Simulation summary

At the r²SCAN level, CGe4Sn3 in #156 (uniaxial strain ε = +1% along [0001]) (remark: without LO-TO splitting) shows a highest-frequency Γ mode without LO–TO splitting of 562 cm-1.
At the PBEsol level, N5Ta2V3 in #187 (remark: without LO-TO splitting) shows a highest-frequency Γ mode without LO–TO splitting of 659 cm-1.
At the PET-OMAD-S (machine-learned potential) level, Mg2PbS3 in #164 (remark: without LO-TO splitting) shows a highest-frequency Γ mode without LO–TO splitting of 341 cm-1.
According to PBEsol, kesterite-type CZTSe (remark: without LO-TO splitting) has a highest-frequency Γ mode without LO–TO splitting of 222 cm-1. When Cu2ZnSnSe4 (I-4) is measured, the highest zone-centre phonon is 236 cm⁻¹ (powder, Raman).
According to HSE06, RbRuF6 (rubidium hexafluororuthenate(V)) in #166 (remark: without LO-TO splitting) has a highest-frequency Γ mode without LO–TO splitting of 673 cm-1.
At the PET-OMat-S (machine-learned potential) level, CuInPt2 in #123 (remark: without LO-TO splitting) shows a highest-frequency Γ mode without LO–TO splitting of 186 cm-1.
According to PET-OMAD-S (machine-learned potential), ordered Ba0.5Sr0.5As in #187 (remark: without LO-TO splitting) has a highest-frequency Γ mode without LO–TO splitting of 196 cm-1.
According to PBEsol, AlGaPbS4 in #125 (remark: without LO-TO splitting) has a highest-frequency Γ mode without LO–TO splitting of 470 cm-1.